Q: What does r2SCAN meta-GGA give for LiYI₄ (#10)?
A: The E_form is -1.55 eV/atom.

Task: estimate the HSEsol result for Ge4TeSe3 (Pmn21).
Answer: E_form -0.14 eV/atom

Task: estimate the rev-vdW-DF2 result for Na₂SiAs₂ (#72).
Answer: E_form -0.36 eV/atom

Measurements on HfO2 (P21/c) find a formation enthalpy of -1113 kJ/mol (monoclinic, 298 K).
Q: What does PBE0 give for monoclinic HfO2 (P21/c)?
A: The E_form is -3.65 eV/atom.

Measurements on YGa (Cmcm) find a formation enthalpy of -140 kJ/mol, or -0.74 eV/atom (powder, high-temperature direct synthesis calorimetry).
Task: estimate the r2SCAN meta-GGA result for YGa (#221).
Answer: E_form -0.65 eV/atom

Task: estimate the r2SCANh result for Tl₂Hg₃Te₄ (#15).
Answer: E_form -0.29 eV/atom

In experiments on InSe (phase not stated), the formation enthalpy is -120 kJ/mol.
Q: What does r2SCAN meta-GGA give for rock-salt indium(II) selenide?
A: The E_form is -0.55 eV/atom.

Q: What does r2SCAN meta-GGA give for BiRu₂O₆ (#162)?
A: The E_form is -1.17 eV/atom.

Task: estimate the r2SCANh result for Mg₈Hg₃SnS₁₂ (#1).
Answer: E_form -1.17 eV/atom

Q: What does r2SCANh give for CaMg₇Ga₁₆Si₈As₃₂ (#121)?
A: The E_form is -0.44 eV/atom.

Task: estimate the HSE06 hybrid DFT result for TiGeO₃ (#87).
Answer: E_form -2.27 eV/atom

Task: estimate the r2SCAN+rVV10 result for Li₂PdSn (#216).
Answer: E_form -0.58 eV/atom

Task: estimate the r2SCAN meta-GGA result for Nb2Co3Ga (P63/mmc).
Answer: E_form -0.22 eV/atom

Q: What does DFT (PBEsol) give for NiAs-type platinum monobismuthide?
A: The E_form is -0.27 eV/atom.

Task: estimate the r2SCAN meta-GGA result for Sr3MgTa2O9 (P-3m1).
Answer: E_form -3.31 eV/atom

Task: estimate the HSEsol result for BaHgGeTe₄ (#40).
Answer: E_form -0.71 eV/atom

Q: What does r2SCAN meta-GGA give for Ba₄CaTi₅O₁₅ (#8)?
A: The E_form is -3.40 eV/atom.

Task: estimate the r2SCAN+rVV10 result for NbRhSn (F-43m).
Answer: E_form -0.58 eV/atom

Task: estimate the r2SCAN meta-GGA result for La₈Ir₂₄Al₁₅Ge (#35).
Answer: E_form -0.92 eV/atom

Q: What does r2SCAN meta-GGA give for FeZn₂ (#63)?
A: The E_form is -0.02 eV/atom.

Q: What does r2SCAN+U give for TiW₁₂Mo₁₁O₄₈ (#65)?
A: The E_form is -2.15 eV/atom.

Q: What does r2SCAN meta-GGA give for CrB-type scandium monosilicide?
A: The E_form is -0.87 eV/atom.

Task: estimate the r2SCAN meta-GGA result for Ba₂Cu₃ (#63).
Answer: E_form 0.01 eV/atom

Measurements on MoSe2 (P63/mmc) find a formation enthalpy of -234.4 kJ/mol, or -0.8098 eV/atom (298 K, fluorine combustion calorimetry).
Task: estimate the r2SCAN+rVV10 result for 3R-molybdenum(IV) selenide.
Answer: E_form -0.75 eV/atom

Task: estimate the r2SCAN meta-GGA result for Sc₂Ti₂N₃ (#12).
Answer: E_form -1.78 eV/atom

Task: estimate the r2SCANh result for PbHg₁₅Cd₁₆O₃₂ (#12).
Answer: E_form -0.83 eV/atom

Task: estimate the r2SCAN+rVV10 result for BiRuO₅ (#1).
Answer: E_form -0.92 eV/atom

Q: What does r2SCAN meta-GGA give for Mg₂GaPN₄ (#31)?
A: The E_form is -0.97 eV/atom.

Task: estimate the r2SCAN meta-GGA result for Ti3Ni4Sb4 (I-42m).
Answer: E_form -0.63 eV/atom

Task: estimate the HSE06 hybrid DFT result for AgMg2GaSe4 (Pmn21).
Answer: E_form -1.00 eV/atom

Q: What does r2SCAN+rVV10 give for NaSrMo2O6 (P4/mmm) (no spin)?
A: The E_form is -2.48 eV/atom.

Task: estimate the r2SCAN+D4 result for ZnSb₄(NH₃)₆S₇ (#2).
Answer: E_form -0.40 eV/atom